DFT results

Meep, on r²SCAN+rVV10 run on Cd5Li6Sb4Sn [I-4, No. 82] finished: ER of the wire-grid polarizer (WGP) at 365 nm = 39.5 dB, wire grid polarizer transmission (365 nm) = 63 %
HSE06 hybrid DFT run on alpha-AgGaO2 [R-3m] finished: calculated VBM–CBM gap = 2.03 eV [experiment: optical gap 2.38 eV (optical onset)]
r2SCAN meta-GGA run on IrO6Sn2 [P42/mnm, No. 136] finished: ρ_calc = 8.30 g/cm^3, ΔE vs. competing phases = 63 meV/atom, E_coh = 4.91 eV atom⁻¹
strained cells' stresses (r²SCAN) run on ordered Ge0.5Si0.5O2 [P2/c, No. 13], temperature: 300, bands: hse06, carriers: electrons, doping: 19 finished: longitudinal elastic modulus (AMSET input) = 542 GPa
r²SCAN+rVV10, calibrated run on bct Sn [I4/mmm, No. 139] finished: IS (119Sn) = 2.93 mm/s
r2SCAN meta-GGA run on Be5CO5 [Imm2] finished: net spin moment = 0.00 Bohr magnetons per atom
Boltzmann equation in r²SCAN run on Al5O12Sc3 [R3, No. 146], temperature: 300 finished: direction-averaged lattice contribution to the thermal conductivity at room temperature from Boltzmann transport theory at the r2SCAN level = 11.64 W/m-K, lattice thermal conductivity along the least conductive direction at room temperature (r2SCAN) = 11.4 W/m-K, highest-to-lowest directional ratio of lattice thermal conductivity κ_l at room temperature obtained by solving the BTE with r2SCAN force constants = 1.06, mean relative phonon linewidth at room temperature (BTE, r2SCAN) = 1.33 %, relative coherence contribution to the lattice thermal conductivity at room temperature (BTE, r2SCAN) = 6.75 %
r2SCAN meta-GGA run on AlGe2P [R3m, No. 160] finished: ρ_calc = 3.87 g/cm^3, ΔE vs. competing phases = 89 meV/atom, E_coh = 3.97 eV atom⁻¹
r²SCAN+U run on Sm2Mn2O7 [Fd-3m] (remark: 4f moments left out) finished: largest local moment = 2.75 μB, J_s = 0.55 T, energetic preference for ferromagnetism over the lowest-lying alternative ordering = 6 meV per magnetic atom
r²SCAN+rVV10, with independent particles run on PaOs3B [Pm-3m] finished: thin-film extinction coefficient (k) at λ = 365 nm = 2.86, n_film(365 nm) = 4.39
r2SCAN meta-GGA run on Li16O7 [Fm-3m] finished: average volume per atom = 8.6 Å3/atom
HSE06 hybrid DFT run on Gd2O2Sb [Cmce, No. 64] finished: calculated VBM–CBM gap = 0.65 eV